Calculated properties

GGA-PBEsol predicts that Ta8BP3 [P422] has a volume of 15 Å³/atom.
GGA-PBEsol predicts that Al2Ga2NPAs2 [C2] has a volume of 19 Å³/atom.
MACE-MPA-0+D3(BJ) (machine-learned potential) predicts that MgSn3O4 [C2/m] has a volume of 18 Å³/atom.
r2SCAN+D3(BJ)-ATM predicts that CaAu2In2 [I4/mmm] has a volume of 23 Å³/atom.
GGA-PBEsol gives Ba4Cu4P2SbAs [Imm2] a volume of 25 Å³/atom.
MACE-MPA-0 (machine-learned potential) gives Sc4Ir2Si [R-3m] a volume of 19 Å³/atom.
HSE predicts that TlCO2H [Pnna] has a volume of 18 Å³/atom.
Experiment gives UPtSn (F-43m) a volume of 24.14 Å³/atom (diffraction). GGA-PBEsol gives UPtSn [P-62m] a volume of 21 Å³/atom.
TM predicts that GaAl3As2Sb2 [Cm] has a volume of 26 Å³/atom.
HSEsol predicts that NaCuZnSnS4 [I-4] has a volume of 22 Å³/atom.
GGA-PBEsol gives Rb2AsOF5 [I4mm] a volume of 18 Å³/atom.
r²SCAN gives RbSc2F7 [Cmmm] a volume of 14 Å³/atom.
HSE06+D3 gives BaO [P4/nmm] a volume of 20 Å³/atom.
MACE-MPA-0 (machine-learned potential) gives Ca2MgCoRh [C2/c] a volume of 22 Å³/atom.
r²SCAN gives Rb4AlIn3Bi4H4 [P3m1] a volume of 30 Å³/atom.
SevenNet-0 (machine-learned potential) predicts that InGa2P2Sb [Imm2] has a volume of 25 Å³/atom.
MACE-MPA-0 (machine-learned potential) gives HfZrIr6B [F-43m] a volume of 15 Å³/atom.
In the lab, CuSbS2 (Pnma) shows a volume of 20.70 Å³/atom (diffraction). r²SCAN gives chalcostibite CuSbS2 a volume of 21 Å³/atom.
r2SCAN+D3(BJ)-ATM gives MgCd4S3Te2 [I-4m2] a volume of 28 Å³/atom.
r²SCAN predicts that Ba3CaLa2Nb2O12 [Pm] has a volume of 16 Å³/atom.
When MnO (Fm-3m) is measured, the volume is 10.97 Å³/atom (diffraction). GGA-PBEsol predicts that MnO [P42/mmc] has a volume of 11 Å³/atom.
r²SCAN gives TaPd2Au6 [C2/m] a volume of 17 Å³/atom.
SevenNet-l3i5 (machine-learned potential) gives Hf2NbVN4 [Cm] a volume of 11 Å³/atom.
GGA-PBEsol gives ScRh2Pt2In3 [Cm] a volume of 17 Å³/atom.